Within BEEF-vdW, chalcopyrite ZnSnP2 (I-42d) (remark: without LO-TO splitting) is found to have a top zone-centre optical mode of 336 1/cm.

BaMnO3 (P63mc, #186) was studied in r²SCAN (remark: without LO-TO splitting), where its top zone-centre optical mode equals 676 1/cm. Experiment gives it a highest zone-centre phonon of 660 cm⁻¹ (single crystal, 295 K, Raman).

AlN (F-43m, #216) was studied in PBE0 (remark: without LO-TO splitting), where its top zone-centre optical mode equals 664 1/cm. Measurements on AlN (F-43m) find a highest zone-centre phonon of 646 cm⁻¹ (film, infrared spectroscopic ellipsometry).

geikielite (MgTiO3) was studied in r²SCAN, harmonic (remark: without LO-TO splitting), where its top zone-centre optical mode equals 717 1/cm. Measurements on it find a highest zone-centre phonon of 714 cm⁻¹ (powder, 293 K, Raman spectroscopy).